At the r2SCAN+rVV10 level, CrLi3I6 in No. 12 (remark: the magnetic order is undecided) shows a net magnetic moment μ of 0.30 μ_B/atom.
At the r2SCAN+rVV10 level, TlSe in Fm-3m shows a net magnetic moment μ of 0.00 μ_B/atom.
At the PBEsol level, Ni6GaSe2 in I4mm shows a mean atomic volume of 12.8 Å³/atom.
According to HSE06, BeAg2SiO4 in No. 82 has a calculated energy gap of 2.65 eV.
At the r2SCAN+rVV10 level, orthorhombic PbBr2 shows a valence-band-edge weight projected onto lead s orbitals of 7 %.
At the HSE06 level, AuSBr7 in No. 8 shows a calculated minimum direct energy gap of 1.62 eV.
At the r2SCAN level, CaCu5-type Cu5Y shows a shear modulus of 47 GPa and a Young's modulus of 126 GPa.
According to r2SCAN, ReCa2C2 in No. 62 has a mean atomic volume of 18.1 Å³/atom.
According to r2SCAN, Y2EuO4 in No. 63 has a density of 6.38 g/cm^3, an energy relative to competing phases of 41 meV/atom and an atomization energy per atom of 6.70 eV per atom.
At the PET-OMat, harmonic, on a structure that the potential relaxed and DFT didn't level, Er4Ba3O9 in No. 146 shows a frequency of the softest zone-centre optic mode with a machine-learning interatomic potential (negative when imaginary) of 22 cm-1, a highest Γ-point phonon frequency without LO-TO splitting (machine-learning potential) of 651 cm-1, a MLIP-predicted frequency of the softest cell-doubling mode (negative for an unstable mode) of -6 cm-1 and a phonon ω_max (MLIP) of 652 cm-1.
According to r2SCAN, WPb3O6 in No. 146 has an E_form of -1.69 eV per atom.
At the PBEsol level, wurtzite BeO in No. 186 shows an αK_T (PBEsol, 300 K) of 3.04 MPa/K.
At the r2SCAN+rVV10 level, InTlO2 in No. 46 shows a mean atomic volume of 18.1 Å³/atom.
According to r2SCAN+U, V6Zn2CdO12 in No. 88 has an E_form of -2.29 eV per atom.
According to HSEsol, Mg5BaSb4 in No. 119 has a calculated minimum direct energy gap of 1.15 eV, a density of 4.20 g/cm^3 and an energy relative to competing phases of 36 meV/atom.
According to r2SCAN, CrFeSe2 in No. 164 has a net magnetic moment μ of 0.00 μ_B/atom.
At the r2SCAN level, CoCuRbF6 in No. 15 shows a largest atom-resolved magnetic moment of 2.97 Bohr magnetons, a saturation magnetization of 0.00 T and a lowest energy among non-FM spin configurations, referenced to FM of -93 meV per magnetic atom.
At the PBE level, TaCsF6 in No. 225 shows a density of 2.89 g/cm^3, an energy relative to competing phases of -117 meV/atom and an atomization energy per atom of 5.27 eV per atom.
According to r2SCANh, HgCaO2 in No. 166 has a calculated energy gap of 3.70 eV.
According to PBE, NaSbBF7 in No. 31 has a net magnetic moment μ of 0.00 μ_B/atom.
At the r2SCAN level, GaMn6TmGe5 in No. 119 shows a density of 7.44 g/cm^3, an energy relative to competing phases of 89 meV/atom and a N(EF) of 0.44 per eV per atom.
According to PBE, Li5NiN2 in P-3m1 has a shear modulus of 35 GPa and a Young's modulus of 86 GPa.
According to HSE06, rhombohedral WS2 has a calculated energy gap of 1.55 eV. Experiment gives WS2 (R3m) an optical gap of 2.07 eV (3R).
At the r2SCAN level, AlLi3B2C2 in No. 156 shows an E_form of -0.34 eV per atom.
According to r2SCAN+U+rVV10, VO2F in Cc has an E_form of -2.45 eV per atom.
At the r2SCAN level, Mn2Pd in Pnma shows a largest atom-resolved magnetic moment of 4.00 Bohr magnetons, a saturation magnetization of 0.05 T, an unsigned degree of spin polarisation at EF of 13 % and a lowest energy among non-FM spin configurations, referenced to FM of -158 meV per magnetic atom.
At the r2SCAN+rVV10 level, Ti2OI2 in No. 139 shows a largest atom-resolved magnetic moment of 0.89 Bohr magnetons, a saturation magnetization of 0.00 T, an unsigned degree of spin polarisation at EF of 0.0 % and a lowest energy among non-FM spin configurations, referenced to FM of -158 meV per magnetic atom.
According to self-consistent phonons (a learned potential corrected by PBEsol, on DFT's structure as the potential relaxed it when warm), BaZr(BO3)2 in R-3m (temperature: 300) has a minimum static SCPH frequency in the superlattice at 300 K with a PBEsol-corrected potential of -84 cm-1, a static-limit frequency of the softest cell-doubling zone-boundary mode at 300 K from SCPH with a PBEsol-corrected interatomic potential of -82 cm-1, a lowest static ω_opt(Γ) (SCPH, 300 K, PBEsol-corrected potential) of -84 cm-1, a degree of anharmonicity at 300 K from SCPH with a PBEsol-corrected machine-learning potential of 0.29 and an atomic volume at 300 K from SCPH with a PBEsol-corrected machine-learning potential of 13.10 Å³/atom. Experiment gives BaZr(BO3)2 (R3c) a volume of 13.07 Å³/atom (diffraction).
At the r2SCAN level, CrMgLa2O6 in No. 2 shows a calculated energy gap of 0.50 eV.
According to r2SCAN+U, MnAgF4 in No. 2 has a density of 4.63 g/cm^3 and an energy relative to competing phases of 31 meV/atom.
At the r2SCAN+U level, MnHgF6 in No. 148 shows a calculated minimum direct energy gap of 2.94 eV.
According to HSE06, AgKSe in No. 194 has a calculated energy gap of 1.06 eV.